Calculated properties

* cubic Cu₂InNi (F4̄3m, cubic): DFT (PBEsol) density of states within about 0.2 eV of the Fermi level 0.440 states/eV per atom, mean Fermi velocity 7.959 10⁵ m/s
* NiAs-type TeZr (P6₃/mmc, hexagonal): r2SCAN meta-GGA (remark: without LO-TO splitting) highest zone-center phonon 190 cm-1
* Sn4Pb4C5Ge3 (P3m1): PET-OMat-S (machine-learned potential) (remark: doubtful: it includes the strain energy of another functional's geometry) formation energy 0.90 eV/atom
* trigonal ordered In₀.₂₅Ga₀.₇₅Se (P3m1, trigonal): r²SCAN+D3(BJ) calculated band gap 1.16 eV
* Zr2W3Ti3Si8 (Pmm2), +1.5% uniaxial strain along [001]: DFT (PBE) lattice constant a 3.123 Å, lattice constant b 8.032 Å, lattice constant c 10.14 Å, density 7.192 g/cm³, mean distance to the nearest neighbour 2.621 Å, shortest distance from Si to its first shell of neighbours 2.591 Å
* In3Al2GaSe6, sheet, +0.75% uniaxial strain along a shortest lattice vector: CHGNet 0.3.0 (machine-learned potential) energy relative to the unstrained cell 0.086 meV/atom, uniaxial stress, positive in tension 0.143 N/m
* monoclinic GeSSe (C2, monoclinic), C2 ordering: DFT (PBE) electron effective mass 0.61 m_e
* monoclinic Al₂As₂InSb (Cm, monoclinic): DFT (PBE) hole mass (harmonic mean over directions) 0.117 m_e
* 1T-Se₂Sn (P3̄m1, trigonal), under biaxial strain of +1% in the (0001) plane: MACE-MPA-0+D3(BJ) (machine-learned potential) lowest optical phonon at the zone centre (negative if imaginary) 116.1 cm⁻¹
* tetragonal BaCaCu₂Se₄ (P4/mmm, tetragonal): r2SCAN meta-GGA density of states within about 0.2 eV of the Fermi level 0.293 states/eV per atom
* tetragonal CdMgO₄Zn₂ (P4̄2m, tetragonal): SevenNet-0 (machine-learned potential) bulk modulus 116 GPa
* tetragonal BaBrNNa₂ (P4/mmm, tetragonal), under biaxial strain of +1% in the (110) plane: MACE-MPA-0 (machine-learned potential) energy relative to the unstrained cell 1.061 meV/atom, mean in-plane stress, positive in tension 0.630 GPa
* orthorhombic O₅WZr (Pmm2, orthorhombic), P = 10 GPa: DFT (PBE) volume 12.6 Å³/atom
* tetragonal As₂CoMnSr (I4̄m2, tetragonal): MACE-MPA-0 (machine-learned potential) elastic constant C44 34.91 GPa
* ZrTiSi4 (F222), +2.4% uniaxial strain along [100]: SCAN volume 15.6 Å³/atom
* hexagonal MnO₃Sr (P6₃/mmc, hexagonal): LAK (remark: not the ground state) calculated band gap 1.60 eV [observed: MnO3Sr (4H hexagonal perovskite, P63/mmc): band gap = 2.5 eV (film, UV-Vis transmission)]
* monoclinic Hf₂S₆Ti (C2/m, monoclinic), under biaxial strain of -2% in the (001) plane: DFT-LDA energy relative to the unstrained cell 9.605 meV/atom, mean in-plane stress, positive in tension -3.999 GPa
* Ru3Co2Ga5 (R-3m), +3% biaxial strain in the (0001) plane, other dimensions held: DFT (PBE) (remark: doubtful) density of states within about 0.2 eV of the Fermi level 0.639 states/eV per atom
* monoclinic O₇Sc₂SiTi (Cm, monoclinic), -3.6% biaxial strain parallel to (001), zero out-of-plane strain: DFT (PBE) mean distance to the nearest neighbour 1.761 Å, shortest distance from O to its first shell of neighbours 1.608 Å, longest distance from O to its first shell of neighbours 2.071 Å
* ZrGe3Si2N8 (C2), +3% biaxial strain in the (001) plane: DFT (PBEsol) volume 11.7 Å³/atom
* orthorhombic CaMg (Imma, orthorhombic): MACE-MPA-0 (machine-learned potential) volume 31.8 Å³/atom
* Cu3TeS3Cl (R3m): PW91 (remark: doubtful) hole mass (harmonic mean over directions) 0.928 m_e
* SnWO5 (Pm): DFT (PBEsol) (remark: doubtful) electron effective mass 0.58 m_e
* monoclinic NbSi₈Ti₃ (Cm, monoclinic): r2SCAN meta-GGA density of states within about 0.4 eV of the Fermi level 0.311 states/eV per atom
* tetragonal S₂Zr (P4₂/nmc, tetragonal): DFT-LDA calculated smallest direct gap 0.753 eV
* CaLa2SnO6 (R-3), at 3 GPa: r2SCAN meta-GGA calculated band gap 5.03 eV
* monoclinic Al₅Co₂MnNiPt (Pm, monoclinic): PET-OMat-S (machine-learned potential) formation energy -0.60 eV/atom
* monoclinic Nb₂O₈TlV (C2/c, monoclinic): r2SCAN meta-GGA magnetic moment 0.00 μB/atom
* trigonal PtS₁₀Sn₄ (P3̄m1, trigonal): DFT-LDA calculated band gap 0.50 eV
* orthorhombic B₄Nd₄Ni₁₃ (Cmmm, orthorhombic): DFT (PBE) lattice constant a 12.15 Å, lattice constant b 12.23 Å, lattice constant c 3.951 Å
* P (Cmce), +1% biaxial strain in the (010) plane: PBE+D3(BJ) volume 18.0 Å³/atom [observed: unstrained P (Cmce): volume = 19.03 Å³/atom (293 K, diffraction)]
* InGaS2 (P-6m2), +4.5% biaxial strain in the (0001) plane: DFT-LDA (remark: without LO-TO splitting) highest zone-center phonon 316 cm-1